First-principles data

We ran r²SCAN+D3 on Ni5Pr (No. 191) and found that its longitudinal wave velocity vl is 5.37 km s⁻¹, its transverse acoustic velocity is 2.85 km s⁻¹ and its θ_Debye is 395 K. Experimentally, it has a Debye temperature of 230 K (hexagonal).

We ran PBE0 on trigonal I3Sb and found that its computed minimum direct band gap is 3.74 eV. When it is measured, the band gap is 2.3 eV.

When rock-salt CZr (No. 225) is calculated with PET-OMATPES (a learned potential that was trained on r²SCAN), at its own relaxed structure and not DFT's, the atomic volume is 13 Å3/atom. Measurements on it find a volume of 12.98 Å³/atom (298 K, diffraction).

When 2H-SZn is calculated with OFR2, the modulus of elasticity in shear (isotropic) is 33.4 GPa, the isotropic Young's modulus is 88.0 GPa, the isotropic Poisson ratio ν is 0.316, the elastic constant C11 is 125 GPa, the elastic constant C12 is 59.7 GPa and the elastic constant C13 is 49.3 GPa. Experiment gives it a shear modulus of 33.3 GPa (single crystal), a Young's modulus of 87.3 GPa (single crystal), a Poisson's ratio of 0.31 (single crystal), a C11 of 122 GPa (single crystal, ultrasonic), a C12 of 66.3 GPa and a C13 of 50.9 GPa.

We ran rVV10 on ILi (No. 225) and found that its a-axis lattice constant is 6.006 Å. In experiments on ILi (Fm-3m), a = 6 Å (rock salt, X-ray diffraction).

When Cl2Cu3H6MgO6 (No. 164) is calculated with vdW-DF-cx, the longitudinal wave velocity vl is 5.00 km s⁻¹, the transverse acoustic velocity is 2.84 km s⁻¹ and the θ_Debye is 423 K.

When In2O16Rb2Te6 (No. 2) is calculated with r²SCAN+rVV10, the atomic volume is 17 Å3/atom. Experimentally, it has a volume of 17.27 Å³/atom (298 K, diffraction).

When CdI2-type I2Mn is calculated with r²SCAN+rVV10, corrected for spin-orbit coupling, the formation energy per atom is -0.8 eV/atom. As measured, it has a formation enthalpy of -59 kcal/mol (298 K).

When Ir2S3 (No. 60) is calculated with HSE06, corrected for spin-orbit coupling, the formation energy per atom is -0.6 eV/atom. As measured, it has a formation enthalpy of -56 kcal/mol (298 K).

When B2 GaRu (No. 221) is calculated with PBE+D3, the a-axis lattice constant is 2.998 Å. Experimentally, it has a = 3.01 Å (CsCl type).

When B3HLiNaO8Si (No. 14) is calculated with r2SCAN, the elastic constant C33 is 135 GPa, the elastic constant C44 is 34.4 GPa and the elastic constant C66 is 30.6 GPa.

When Cl4Cs2Cu (No. 62) is calculated with r2SCAN, the formation energy per atom is -1.7 eV/atom.

We ran HSE06, corrected for spin-orbit coupling on Ba4Ga4Se12Sn (No. 114) and found that its formation energy per atom is -1.3 eV/atom.

We ran r²SCAN with independent particles and r²SCAN's gap on γ-BrCu (using the r²SCAN-relaxed structure) (remark: at long wavelengths) and found that its refractive index n is 2.30 and its n_max − n_min is 0.000. In the lab, BrCu (F-43m) shows a refractive index of 2.09 (at 656 nm).

We ran revPBE on B6Y (No. 221) and found that its modulus of elasticity in shear (isotropic) is 75.0 GPa, its isotropic Young's modulus is 196 GPa, its isotropic Poisson ratio ν is 0.305, its elastic constant C11 is 444 GPa, its elastic constant C12 is 29.2 GPa and its elastic constant C13 is 29.2 GPa. Experiment gives it a Young's modulus of 383 GPa.

We ran evGW0 on NaCl-type CaSe (cell and ions relaxed in r2SCAN+rVV10) and found that its computed VBM–CBM gap is 4.3 eV. In the lab, CaSe (Fm-3m) shows a band gap of 3.85 eV (NaCl structure, 2 K, indirect, X-Gamma).